Computed values

Compound	Space group	System	Method	Remark	Result	observed
BaAuAs	P-6m2	-	HSE06	without LO-TO splitting	maximum zone-center phonon frequency (no LO-TO splitting) 145 cm^-1	-
La$_2$Fe$_2$Si$_2$C	C2/m	-	PBEsol	-	mean atomic volume 17.1 A^3/atom	-
Na$_2$YBiTe$_3$Se	Pm	+2% (010) biaxial strain	PBEsol	without LO-TO splitting	maximum zone-center phonon frequency (no LO-TO splitting) 179 cm^-1	-
HfTaB$_2$	Amm2	-	PBEsol	-	mean density of states in a window of roughly ±0.2 eV centred on E$_F$ 0.311 states/eV per atom; Fermi velocity averaged over the Fermi surface 5.720 10⁵ m/s; ħω_p (directional average) 4.968 eV; mean ρ$_0$ × λ over crystal directions 12.22 10⁻¹⁶ Ω m²	-
LuGeTe$_3$	P-31m	-	ωB97X	-	theoretical smallest valence-to-conduction band gap at the same k-point 5.454 eV	-
Pt2Mo-type VNi$_2$	-	-	PBEsol	without LO-TO splitting	maximum zone-center phonon frequency (no LO-TO splitting) 278 cm^-1	-
Hf$_3$MnO	Pm-3m	-	MACE-MPA-0 (machine-learned potential)	without LO-TO splitting	maximum zone-center phonon frequency (no LO-TO splitting) 428 cm^-1	-
AlB$_2$N$_3$	I-4m2	P = 1.5 GPa	LAK	-	mean atomic volume 7.3 A^3/atom	-
La$_2$PdCuGe$_2$	P-6m2	uniaxial strain ∥ [1-100]: +0.8%	r2SCAN	without LO-TO splitting	maximum zone-center phonon frequency (no LO-TO splitting) 225 cm^-1	-
BaPbWO$_6$	P312	P = 4 GPa	PBEsol	without LO-TO splitting	maximum zone-center phonon frequency (no LO-TO splitting) 766 cm^-1	-
TaNbWMo	I4/mmm	-0.5% (001) biaxial strain	MACE-MPA-0 (machine-learned potential)	without LO-TO splitting	maximum zone-center phonon frequency (no LO-TO splitting) 232 cm^-1	-
rhombohedral potassium metaniobate	-	+0.8% (11-20) biaxial strain	MS0	-	theoretical smallest valence-to-conduction band gap at the same k-point 4.023 eV	-
La2Ni3Ge	P-6m2	+1% biaxial strain in the (0001) plane	HSE06	-	mean atomic volume 20.3 A^3/atom	-
Cd$_5$MgS$_4$Se$_2$	Pmm2	-	r2SCAN	-	ε(0) 8.8	-
Mg$_4$SO$_3$	Amm2	-	MACE-MPA-0 (machine-learned potential)	-	formation enthalpy -2.27 eV per atom	-
Ti$_2$Sn$_3$S$_7$Se$_3$	P3m1	uniaxial strain ∥ [11-20]: +1.5%	rVV10	doubtful: the cells may differ in a second way, such as a distortion that only some of them made, so their differences needn't come from the stated change	theoretical E$_{gap}$ 0.25 eV	-
B$_2$PN	R3m	-	GW (G0W0 from HSE06)	-	theoretical smallest valence-to-conduction band gap at the same k-point 2.828 eV	-
lead disulfide	Pa-3	-	PBEsol	without LO-TO splitting	maximum zone-center phonon frequency (no LO-TO splitting) 483 cm^-1	-
molybdenum(IV) telluride	P-6m2	-	vdW-DF3-opt2	-	mean atomic volume 27.9 A^3/atom	MoTe2 (P63/mmc): volume 24.96 Å³/atom (diffraction)
Mg$_3$NbSbO$_8$	R3m	-	HSE06	-	mixing energy relative to Mg$_3$Sb$_2$O$_8$ and Mg$_3$Nb$_2$O$_8$ in the R-3m structure -0.977 meV atom⁻¹	-
cubic strontium dichloride	-	uniaxial strain ∥ [110]: -0.8%	r²SCAN+D3(BJ)	-	lowest zone-center optical phonon frequency (negative if imaginary) 143.4 cm^-1	-
Hf4TeSe3	C2	-	PET-OMat-S (machine-learned potential)	-	bulk modulus 125 GPa	-
CaAuZn2Ge	I4mm	-	r2SCAN	-	mean density of states in a window of roughly ±0.2 eV centred on E$_F$ 0.299 states/eV per atom	-
Ba$_2$Ir$_2$RhAuB$_4$	C222	-	SCAN+rVV10	-	mean density of states in a window of roughly ±0.2 eV centred on E$_F$ 0.335 states/eV per atom	-
Ti$_4$Cd$_3$	P6/mmm	-	r²SCAN+D3(BJ)	doubtful	mean density of states in a window of roughly ±0.2 eV centred on E$_F$ 0.822 states/eV per atom; spin polarization ratio near the Fermi energy -0.57 %; largest local spin magnetic moment μ$_{spin}$ 0.849 Bohr magnetons	-
BaMnRhP2	I-4m2	-	LDA	-	formation enthalpy -0.98 eV per atom	-
PbSnSSe	R3m	-	SevenNet-0 (machine-learned potential)	-	formation enthalpy -0.49 eV per atom	-
Sr3Ca3SnS8	R-3m	+1.5% uniaxial strain along [11-20]	LDA	-	theoretical smallest valence-to-conduction band gap at the same k-point 0.964 eV	-
Ga$_4$GeSb$_2$Te	I-42m	-	PBEsol	-	bulk modulus 51 GPa	-
Hg$_2$Zn$_3$SSe$_4$	R3m	+1.2% (11-20) biaxial strain	r2SCAN	-	lowest zone-center optical phonon frequency (negative if imaginary) 17.42 cm^-1	-
Na2PtS2	Immm	-	LDA	-	directionally averaged hole effective mass (harmonic mean) 1.031 m0	-
Al4PAsSb2	I-4	-	PET-MAD-S 1.6 (machine-learned potential)	-	formation enthalpy -0.43 eV per atom	-